Benchmark for Li2Ga (Cmcm)

Volume
- calculated, r2SCAN+rVV10: 15.12 Å³/atom
- calculated, SevenNet-0 (machine-learned potential): 15.5 Å³/atom
- calculated, OFR2: 14.87 Å³/atom
- calculated, DFT (LDA): 14.24 Å³/atom
- calculated, DFT-PBEsol: 14.96 Å³/atom
- calculated, DFT-HSE06: 15.37 Å³/atom
- calculated, PBEsol+D3(BJ): 14.23 Å³/atom
- calculated, PET-OMat-S (machine-learned potential): 15.53 Å³/atom
- calculated, PET-MAD-S 1.6 (machine-learned potential): 15.34 Å³/atom
- calculated, r2SCAN+SOC: 15.25 Å³/atom
- calculated, DFT-PBE: 15.51 Å³/atom
- calculated, DFT-r2SCAN: 15.26 Å³/atom
- calculated, PET-OMAD-S (machine-learned potential): 14.96 Å³/atom
- experiment: 15.83 Å³/atom (diffraction)

Formation energy
- calculated, OFR2: -0.307 eV/atom
- calculated, r2SCAN+rVV10: -0.313 eV/atom
- calculated, the RPA on formation and cohesion (on PBEsol's orbitals): -0.3 eV/atom
- calculated, DFT (LDA): -0.348 eV/atom
- calculated, PBEsol+D3(BJ): -0.346 eV/atom
- calculated, DFT-r2SCAN: -0.323 eV/atom
- calculated, PET-OMAD-S (machine-learned potential): -0.306 eV/atom
- calculated, DFT-HSE06: -0.319 eV/atom
- calculated, DFT-PBEsol: -0.309 eV/atom
- calculated, SevenNet-0 (machine-learned potential): -0.296 eV/atom
- calculated, DFT-PBE: -0.305 eV/atom
- experiment: -73.8 kJ/mol, or -0.255 eV per atom (formation enthalpy, by direct reaction calorimetry)